tetragonal Ga₂Te₅ (space group #87) / HSE06 / theoretical band gap 1.63 eV; vs measured: Ga2Te5 (I4/m): smallest direct gap 1.36 eV (film, optical absorption corrected for scattering)